{"formula": "EuRe2Al4", "sg": "I4/mmm", "xc": "r²SCAN", "average volume per atom [Å3/atom]": 16.7}
{"formula": "CuGaSi2As4", "sg": "Pmn21", "case": "no spin", "xc": "r²SCAN", "average volume per atom [Å3/atom]": 21.0}
{"formula": "rhombohedral NdScN2", "sg": "R-3m", "xc": "PBE", "average volume per atom [Å3/atom]": 14.3}
{"formula": "hexagonal BiAl2SbO6", "sg": "P63", "xc": "r2SCAN+rVV10", "average volume per atom [Å3/atom]": 14.0}
{"formula": "SmFeAl", "sg": "Amm2", "xc": "r²SCAN", "average volume per atom [Å3/atom]": 19.4}
{"formula": "tetragonal LiBF4", "sg": "I-4", "xc": "HSE06", "average volume per atom [Å3/atom]": 15.9, "expt.": "LiBF4 (P3121): volume 12.67 Å³/atom (200 K, diffraction)"}
{"formula": "hexagonal Hf3Zr2MnSb3", "sg": "P63/mcm", "xc": "r2SCAN+rVV10", "average volume per atom [Å3/atom]": 20.3}
{"formula": "Mo3SeBr7", "sg": "P3m1", "xc": "r2SCAN+U+rVV10", "average volume per atom [Å3/atom]": 27.9}
{"formula": "rhombohedral Li3Al2", "sg": "R-3m", "xc": "PBE", "average volume per atom [Å3/atom]": 16.1}
{"formula": "monoclinic YO(OH)", "sg": "P21/m", "xc": "r²SCAN", "average volume per atom [Å3/atom]": 11.0}
{"formula": "tetragonal BaAgSF", "sg": "P4/nmm", "xc": "r²SCAN", "average volume per atom [Å3/atom]": 21.1}
{"formula": "monoclinic Lu7Cr5O18", "sg": "P21/c", "xc": "r2SCAN+U", "average volume per atom [Å3/atom]": 11.0}
{"formula": "hexagonal Hf3Ti2Rh3", "sg": "P63/mcm", "xc": "r²SCAN", "average volume per atom [Å3/atom]": 17.4}
{"formula": "LaBiIrO6", "sg": "Pc", "xc": "r²SCAN", "average volume per atom [Å3/atom]": 14.3}
{"formula": "orthorhombic U6Se5S7", "sg": "Amm2", "xc": "r²SCAN", "average volume per atom [Å3/atom]": 21.9}
{"formula": "monoclinic Ag2FeF6", "sg": "P21", "xc": "r2SCAN+U", "average volume per atom [Å3/atom]": 14.8}